First-principles data

Q: What does PBEsol give for tetragonal ZrNbC2 [#129] (2 + 2 superlattice)?
A: The cell volume per atom is 11.8 Å3/atom.

Q: What does PBEsol give for Sc2InAlN4 [R-3m]?
A: The formation energy from the elements is -1.26 eV/atom.

Task: estimate the BKS (force field) result for β-cristobalite silicon(IV) oxide [#122] (+2.25% biaxial strain in the (001) plane) (remark: doubtful).
Answer: energy difference ΔE with respect to the unstrained lattice 7.216 meV atom⁻¹ and average in-plane normal stress (+ tensile, − compressive) 3.018 GPa

Q: What does PBEsol give for fcc iridium (+5.4% shear strain between [001] and [110])?
A: The electron-phonon resistivity at 300 K is 4.8 μΩ cm.
In the lab, unstrained Ir (fcc, Fm-3m) shows a resistivity of 5.3 μΩ cm (273 K).

Q: What does PBEsol give for cubic sodium iodide [#225]?
A: The single-crystal elastic constant C44 is 6.84 GPa, the ν_VRH is 0.273, the longitudinal sound speed in the polycrystalline material is 2.809 km/s, the transverse acoustic velocity vT in polycrystalline form is 1.568 km/s and the Debye temperature (elastic) is 162.7 K.
When it is measured, the C44 is 7.37 GPa (single crystal, 293 K, ultrasonic), the Poisson's ratio is 0.27 (cubic, 293 K, polycrystal average from single-crystal data), the longitudinal speed of sound is 2.731 km/s (NaCl structure, polycrystal, derived from elastic constants and density, VRH average), the transverse speed of sound is 1.518 km/s (NaCl structure, polycrystal, derived from elastic constants and density, VRH average) and the Debye temperature is 164 K (calorimetric, near 0 K, from T^3 law).

Q: What does PBEsol give for trigonal BaPb2As2 [#164] (remark: without LO-TO splitting)?
A: The maximum zone-center phonon frequency (no LO-TO splitting) is 132 1/cm.

Q: What does GFN1-xTB (tight binding) give for cubic BAs [F-43m] (+3% biaxial strain in the (001) plane, other dimensions held)?
A: The calculated smallest direct gap is 3.027 eV.
Experiment gives unstrained BAs (zinc blende, F-43m) a smallest direct gap of 4.12 eV (300 K, spectroscopic ellipsometry).

Task: estimate the GW (G0W0@PBE) result for 2H-LiNbS2 [P63/mmc].
Answer: calculated Eg 1.06 eV